First-principles data

MoTiSi4 (C2/m) by DFT-r2SCAN -> density of states within about 0.2 eV of the Fermi level 0.305 states/eV per atom, Drude plasma energy (mean over directions) 4.804 eV, resistivity times mean free path, ρλ (mean over directions) 14.18 10⁻¹⁶ Ω m²
Sn3RhCa (I4mm) by BEEF-vdW -> density of states within about 0.2 eV of the Fermi level 0.414 states/eV per atom
HfNi2Si2 (I4/mmm) by DFT (LDA) -> density of states within about 0.2 eV of the Fermi level 0.508 states/eV per atom
AuPtScMg (F-43m), at the lattice parameters of MgScPtCu by HISS -> density of states within about 0.2 eV of the Fermi level 0.356 states/eV per atom, mean Fermi velocity 10.76 10⁵ m/s
TaRhNi2 (P4/mmm) by DFT-PBEsol -> density of states within about 0.2 eV of the Fermi level 0.333 states/eV per atom, mean Fermi velocity 2.589 10⁵ m/s, shear modulus (Hill average) 127.7 GPa, Young's modulus (Hill average) 329.2 GPa, elastic constant C11 394.0 GPa, elastic constant C12 215.9 GPa
GaAgHf4 (I422) by DFT-r2SCAN -> density of states within about 0.2 eV of the Fermi level 1.035 states/eV per atom, Drude plasma energy (mean over directions) 2.676 eV, Drude plasma energy (in the basal plane) 2.116 eV, Drude plasma energy (along c) 3.539 eV, resistivity times mean free path, ρλ (mean over directions) 18.71 10⁻¹⁶ Ω m², resistivity times mean free path, ρλ (in the basal plane) 23.38 10⁻¹⁶ Ω m²
Ir2PdGa (P4/mmm), on the lattice of Ir2NiGa by OFR2 -> density of states within about 0.2 eV of the Fermi level 0.657 states/eV per atom, mean Fermi velocity 4.086 10⁵ m/s
AuAg2 (Immm) by DFT-r2SCAN -> density of states within about 0.2 eV of the Fermi level 0.258 states/eV per atom, mean Fermi velocity 11.94 10⁵ m/s, Drude plasma energy (mean over directions) 8.262 eV, resistivity times mean free path, ρλ (mean over directions) 9.893 10⁻¹⁶ Ω m²
Cu2CdBaP2 (P-3m1), at the lattice parameters of BaMgCu2P2 by WC -> density of states within about 0.2 eV of the Fermi level 0.137 states/eV per atom
Ni3RuLu2 (R-3m), (10-10)-plane biaxial strain: -1.2% by TM -> density of states within about 0.2 eV of the Fermi level 0.952 states/eV per atom
Co2TaMg (P4/mmm) by DFT-r2SCAN -> density of states within about 0.2 eV of the Fermi level 0.472 states/eV per atom, mean Fermi velocity 3.904 10⁵ m/s, spin polarisation near the Fermi level 39.28 %, largest spin moment on one atom 1.008 μB
GaB2 (P6/mmm), at the lattice parameters of AlB2 by rVV10 -> density of states within about 0.2 eV of the Fermi level 0.141 states/eV per atom
Ni2Si3 (P6_3/mmc), at the lattice parameters of Pt2Si3 by DFT-PBEsol -> density of states within about 0.2 eV of the Fermi level 0.357 states/eV per atom
L21 InPd2Mn, pressurized to 10 GPa by rMS-RPBEl -> density of states within about 0.2 eV of the Fermi level 0.421 states/eV per atom, mean Fermi velocity 7.973 10⁵ m/s, spin polarisation near the Fermi level -18.36 %, largest spin moment on one atom 4.051 μB [experiment: InPd2Mn (Fm-3m) at ambient pressure: ordered moment = 4.3 μB (powder, for Mn, neutron diffraction)]
Al4Cu2Ag (Cmmm) by r2SCAN+SOC -> density of states within about 0.2 eV of the Fermi level 0.263 states/eV per atom
Ir2Nb (I4/mmm) by MS2 -> density of states within about 0.2 eV of the Fermi level 1.384 states/eV per atom, mean Fermi velocity 2.872 10⁵ m/s